rhombohedral Tl<sub>4</sub>MnSnF<sub>12</sub> [R-3m], (0001) biaxial strain, ε = +1% by optB88-vdW => largest local spin magnetic moment μ<sub>spin</sub> 2.641 μ_B
SrCu3Ge4O12 [Im-3], +1% biaxial strain in the (001) plane by hybrid DFT (HSE06) => largest local spin magnetic moment μ<sub>spin</sub> 0.740 μ_B, E<sub>strained</sub> − E<sub>unstrained</sub> 2.538 meV atom⁻¹, average in-plane stress (tensile positive) 4.481 GPa
trigonal PbCo<sub>2</sub>F<sub>6</sub> [P-31m] by AM05 => largest local spin magnetic moment μ<sub>spin</sub> 2.557 μ_B
hexagonal vanadium(II) selenide [P6<sub>3</sub>/mmc], +2% (0001) biaxial strain, out-of-plane dimension fixed by DFT (r2SCAN) (remark: not the ground state) => largest local spin magnetic moment μ<sub>spin</sub> 2.744 μ_B, E<sub>strained</sub> − E<sub>unstrained</sub> 8.796 meV atom⁻¹, average in-plane stress (tensile positive) 3.546 GPa
monoclinic Gd<sub>3</sub>SbO<sub>3</sub> [C2/m], external pressure of 20 GPa by hybrid DFT (HSE06) (remark: not the ground state) => largest local spin magnetic moment μ<sub>spin</sub> 6.894 μ_B
C20H14MnS10 [P-1] by TASK => largest local spin magnetic moment μ<sub>spin</sub> 3.957 μ_B
rhombohedral MnF<sub>6</sub> [R-3] by r2SCAN+D3(BJ) => largest local spin magnetic moment μ<sub>spin</sub> 1.096 μ_B
NaCrO2 [C2/m], on the lattice of InCrO2 by DFT (PBEsol) => largest local spin magnetic moment μ<sub>spin</sub> 2.627 μ_B
tetragonal MgNi<sub>2</sub>O<sub>4</sub> [I4<sub>1</sub>/a], magnetic moments reversed on every other (110) plane by DFT-LDA => largest local spin magnetic moment μ<sub>spin</sub> 0.710 μ_B
rhombohedral BaMnS<sub>2</sub>O<sub>8</sub> [R-3] by MS-PBEl => largest local spin magnetic moment μ<sub>spin</sub> 4.614 μ_B
cubic double perovskite barium iron molybdenum oxide, (110) biaxial strain, ε = -2.4% by hybrid DFT (HSE06) (remark: doubtful) => largest local spin magnetic moment μ<sub>spin</sub> 4.024 μ_B [expt.: Ba2FeMoO6 (Fm-3m): ordered moment = 4.1 μB (for Fe, give or take 0.1, at 10 K, by neutron diffraction, on a powder)]
MnSb4Se7 [C2/m], spins up-up-down by LDA+U => largest local spin magnetic moment μ<sub>spin</sub> 4.439 μ_B
SmAsO4 [I41/a] by hybrid DFT (HSE06) => largest local spin magnetic moment μ<sub>spin</sub> 4.885 μ_B
orthorhombic CuSn<sub>3</sub>Zn<sub>2</sub>O<sub>6</sub> [Cmm2] by HSE06+D3(BJ) => largest local spin magnetic moment μ<sub>spin</sub> 0.683 μ_B
rhombohedral Mn<sub>6</sub>Te<sub>5</sub>S [R3], uniaxial strain ∥ [11-20]: +1.6%, transverse dimensions constant by DFT (PBEsol) => largest local spin magnetic moment μ<sub>spin</sub> 3.790 μ_B, E<sub>strained</sub> − E<sub>unstrained</sub> 1.103 meV atom⁻¹, uniaxial stress (+ tensile, − compressive) 1.119 GPa
Li2PbMnCl6 [P-1], spins parallel by DFT (r2SCAN) => largest local spin magnetic moment μ<sub>spin</sub> 4.441 μ_B
triclinic C<sub>10</sub>H<sub>22</sub>MnN<sub>4</sub>O<sub>16</sub>P<sub>4</sub> [P-1], external pressure of 7.5 GPa by rev-vdW-DF2+U => largest local spin magnetic moment μ<sub>spin</sub> 4.645 μ_B
Tl2MnSnTe4 [I-42m], -2% biaxial strain in the (001) plane by hybrid DFT (HSE06) => largest local spin magnetic moment μ<sub>spin</sub> 4.483 μ_B
rhombohedral NiCo<sub>2</sub>TiO<sub>6</sub> [R3] by DFT (PBEsol) (remark: doubtful) => largest local spin magnetic moment μ<sub>spin</sub> 1.363 μ_B
HgMn3Se3Te [P3m1], spins ferromagnetic by hybrid DFT (HSE06) => largest local spin magnetic moment μ<sub>spin</sub> 4.558 μ_B
orthorhombic Mn<sub>3</sub>In<sub>2</sub>Si [Cmmm] by OFR2 (remark: doubtful: the cells may differ in a second way, such as a distortion that only some of them made, so their differences needn't come from the stated change) => largest local spin magnetic moment μ<sub>spin</sub> 3.015 μ_B
rhombohedral TlInMnSnI<sub>6</sub> [R3] by WC => largest local spin magnetic moment μ<sub>spin</sub> 4.431 μ_B
CuCl2, sheet by r2SCAN+D4 => largest local spin magnetic moment μ<sub>spin</sub> 0.551 μ_B
orthorhombic osmium(IV) chloride [Cmmm], (001) biaxial strain, ε = -1% by r2SCAN+D3(BJ) => largest local spin magnetic moment μ<sub>spin</sub> 1.421 μ_B, E<sub>strained</sub> − E<sub>unstrained</sub> 0.948 meV atom⁻¹, average in-plane stress (tensile positive) -0.395 GPa
double perovskite La<sub>2</sub>CoPtO<sub>6</sub>, FM by hybrid DFT (HSE06) => largest local spin magnetic moment μ<sub>spin</sub> 2.648 μ_B [expt.: La2CoPtO6 (monoclinic double perovskite, P21/c): ordered moment = 2.8 μB (for Co, 12 K, neutron powder diffraction)]
K5CoSeO2 [P4/mmm] by hybrid DFT (HSE06) => largest local spin magnetic moment μ<sub>spin</sub> 1.911 μ_B
trigonal CuCoRhF<sub>6</sub> [P312] by DFT (PBEsol) => largest local spin magnetic moment μ<sub>spin</sub> 2.576 μ_B, median optical transition energy 1.044 eV
cubic dipotassium hexachlororhenate by PBEsol+SOC (remark: not the ground state) => largest local spin magnetic moment μ<sub>spin</sub> 2.192 μ_B, maximum absolute site-resolved orbital moment m<sub>orb</sub> 0.071 μ_B [expt.: ordered moment = 2.6 μB (for Re, neutron diffraction)]
orthorhombic ordered V<sub>2</sub>NbMo<sub>0.5</sub>W<sub>0.5</sub>Se<sub>8</sub> [Amm2] by optB88-vdW => largest local spin magnetic moment μ<sub>spin</sub> 1.054 μ_B
monoclinic CsK<sub>2</sub>Cr<sub>3</sub>Te<sub>6</sub> [C2/m], magnetic moments reversed on every other (100) plane by SCAN0 => largest local spin magnetic moment μ<sub>spin</sub> 3.448 μ_B
cubic GdVO<sub>3</sub> [Pm-3m], fixed PrVO<sub>3</sub> cell by DFT (r2SCAN) (remark: doubtful) => largest local spin magnetic moment μ<sub>spin</sub> 6.730 μ_B
Mg2Al2MnS6 [C2/m] by hybrid DFT (HSE06) => largest local spin magnetic moment μ<sub>spin</sub> 4.477 μ_B